In7P6Sb (Cm) by r²SCAN → length of lattice vector a 14.05 Å, unit cell dimension b 4.241 Å, unit-cell parameter c 12.71 Å, theoretical density 4.897 g/cm3, avg. NN distance rNN 2.573 Å, interaxial angle β in the conventional cell 95.68 degrees
intermetallic RhIn₃ (P4₂/mnm), at 2 GPa by r²SCAN → length of lattice vector a 6.998 Å, unit-cell parameter c 7.113 Å, theoretical density 8.530 g/cm3, avg. NN distance rNN 2.647 Å, d_min(In–first shell) 2.646 Å, maximum first-shell bond length around indium 2.757 Å; vs expt.: RhIn3 (P42/mnm) at ambient pressure: a = 6.983, c = 7.111 Å (single crystal, single-crystal XRD)
bcc sulfur(VI) fluoride (Im3̄m), at 6 GPa by HSE06+D3 (remark: doubtful: the pseudopotential, basis or grid may have caused an error) → length of lattice vector a 5.384 Å, theoretical density 3.108 g/cm3; vs expt.: SF6 (Im-3m) at ambient pressure: a = 5.89 Å (190 K, neutron powder diffraction); SF6 (phase not stated) at ambient pressure: density 2.863 g/cm³ (77.95 K)
indium bismuth selenide (InBi₄Se₇) (P3̄m1), -1% biaxial strain in the (0001) plane by r2SCAN+D3(BJ) → length of lattice vector a 4.107 Å, unit-cell parameter c 23.09 Å, theoretical density 7.401 g/cm3, avg. NN distance rNN 2.872 Å, d_min(Bi–first shell) 2.838 Å, maximum first-shell bond length around bismuth 3.103 Å
C₄H₄GaI₃N₂ (P1̄) by r2SCAN+D3(BJ) → length of lattice vector a 7.194 Å, unit cell dimension b 9.364 Å, unit-cell parameter c 9.433 Å, theoretical density 3.231 g/cm3, avg. NN distance rNN 1.496 Å, d_min(C–first shell) 1.082 Å; vs expt.: a = 7.149, b = 9.399, c = 9.517 Å (single crystal, 123 K, single-crystal X-ray diffraction, on the paper's own axes)
intermetallic PtAg₆ (R3̄m), at 10 GPa by r²SCAN → length of lattice vector a 4.482 Å, unit-cell parameter c 19.20 Å, theoretical density 12.56 g/cm3, avg. NN distance rNN 2.731 Å, average Pt-site bond length (8 nearest neighbors) 2.744 Å
ordered Ga₀.₄Al₀.₆P (R3m) by r²SCAN → length of lattice vector a 3.864 Å, unit-cell parameter c 47.30 Å, theoretical density 3.057 g/cm3, avg. NN distance rNN 2.365 Å, d_min(P–first shell) 2.363 Å, maximum first-shell bond length around phosphorus 2.371 Å
NOCl (Pnma), at 3 GPa by HSE06+D3 → length of lattice vector a 4.942 Å, unit cell dimension b 3.473 Å, unit-cell parameter c 11.22 Å, theoretical density 2.258 g/cm3, avg. NN distance rNN 1.547 Å, d_min(O–first shell) 1.114 Å
intermetallic NbAu (P4/mmm) by r²SCAN → length of lattice vector a 2.880 Å, unit-cell parameter c 4.192 Å, theoretical density 13.85 g/cm3, avg. NN distance rNN 2.880 Å, d_min(Nb–first shell) 2.880 Å, maximum first-shell bond length around niobium 2.922 Å
PdZnC4N4 (P42/mcm), at 3 GPa by r²SCAN → length of lattice vector a 4.818 Å, unit-cell parameter c 14.64 Å, theoretical density 2.696 g/cm3, avg. NN distance rNN 1.313 Å, average Pd-site bond length (4 nearest neighbors) 1.954 Å; vs expt.: PdZnC4N4 (P42/mcm) at ambient pressure: a = 5.372, c = 13.427 Å (single crystal, 291 K, single-crystal X-ray diffraction)
VPt₃Se₅Te₃ (P3m1) by rVV10 → length of lattice vector a 3.891 Å, unit-cell parameter c 21.62 Å, theoretical density 8.283 g/cm3, avg. NN distance rNN 2.626 Å
intermetallic BaCoSn₃ (I4mm) by r²SCAN → length of lattice vector a 4.797 Å, unit-cell parameter c 11.00 Å, theoretical density 7.244 g/cm3, avg. NN distance rNN 2.717 Å, d_min(Ba–first shell) 3.462 Å, maximum first-shell bond length around barium 3.839 Å
Ba2SrCaS4 (P2/m) by HSE → length of lattice vector a 7.513 Å, unit cell dimension b 4.338 Å, unit-cell parameter c 7.540 Å, theoretical density 3.801 g/cm3, avg. NN distance rNN 3.020 Å
intermetallic ZnNi₅ (Cmmm) by r²SCAN → length of lattice vector a 3.518 Å, unit cell dimension b 10.54 Å, unit-cell parameter c 3.508 Å, theoretical density 9.165 g/cm3, avg. NN distance rNN 2.457 Å, shortest distance between nickel and a neighbouring atom 2.444 Å
iron palladium sulfide (FePdS₂) (P6̄m2), at 8 GPa by GGA-PBEsol → length of lattice vector a 2.973 Å, theoretical density 6.814 g/cm3, avg. NN distance rNN 2.206 Å, d_min(Pd–first shell) 2.234 Å, maximum first-shell bond length around palladium 2.234 Å, volume change -6.116 %
4Hb-tantalum disulphide (P6₃/mmc), +1% biaxial strain in the (0001) plane by r2SCAN+D3(BJ) → length of lattice vector a 3.375 Å, unit-cell parameter c 23.71 Å, theoretical density 6.958 g/cm3, avg. NN distance rNN 2.473 Å, d_min(S–first shell) 2.467 Å, maximum first-shell bond length around sulfur 2.479 Å; vs expt.: unstrained TaS2 (4Hb, P63/mmc): a = 3.332, c = 23.62 Å; unstrained TaS2 (phase not stated): density 6.86 g/cm³